Calculated properties

We ran r2SCAN+U on CuFe$_2$(PO$_4$)$_3$ [R-3c] and found that its C11 is 237 GPa, its C12 is 120 GPa, its C13 is 83.5 GPa, its C33 is 186 GPa, its C44 is 29.5 GPa and its C14 is 2.8 GPa. We ran r2SCAN+rVV10 on Ba$_2$LaIn$_2$Sb$_4$ [C2/m] and found that its reflectance at 450 nm is 45 %, its reflectance at 550 nm is 41 %, its reflectance at 633 nm is 38 % and its reflectance at 650 nm is 38 %. We ran r2SCAN+rVV10 on Y(NO3)3 [P21/c] and found that its C46 is -0.6 GPa. When MoTe2O7 (P21/c) is measured, the volume is 14.65 Å³/atom (diffraction). When MoTe$_2$O$_7$ [P2$_1$/c] is calculated with r²SCAN, the average volume per atom is 15.0 Å^3/atom. We ran r²SCAN on BeZnGe$_2$As$_4$ [I-4] and found that its mean Bader charge on beryllium atoms is 1.57 e, its mean Bader charge on zinc atoms is 0.56 e, its mean Bader charge on germanium atoms is 0.52 e and its mean Bader charge on arsenic atoms is -0.79 e. When monoclinic SF$_6$ is calculated with r2SCAN+rVV10, the splitting of the top two valence bands is 0.00 eV. We ran r²SCAN on CuCo4GaSe8 [F-43m] and found that its heat of formation is -0.41 eV atom⁻¹. We ran r2SCAN+U on Al2CrO5 [C2/c] and found that its site-averaged Cr spin moment (incl. induced contributions) is 2 μ_B. When Ba$_2$PtAu$_3$Ge$_4$ [P-4m2] is calculated with r²SCAN, the width of the hyperbolic region is 0.00 eV and the interband ε$_2$ averaged over 800–2500 nm is 27. We ran r2SCAN+U on Sr$_3$Fe$_2$Ge$_3$O$_{12}$ [Ia-3d] and found that its Pugh ratio (K/G) is 1.89, its v$_l$ is 6.70 km/s, its shear sound velocity is 3.73 km/s, its average sound speed v$_{avg}$ is 4.15 km/s, its Debye temperature θ$_D$ is 531 K and its minimum lattice thermal conductivity κ$_{min}$ is 1.5 W m-1 K-1. When CeBr2 [R3m] is calculated with r2SCAN+rVV10, the minimum Ce–Br interatomic distance is 3.02 Å. We ran r²SCAN on ScHf$_3$Zr$_2$N$_6$ [C2/m] and found that its C11 is 524 GPa, its C12 is 123 GPa, its C13 is 127 GPa, its C22 is 475 GPa, its C23 is 193 GPa and its C33 is 461 GPa.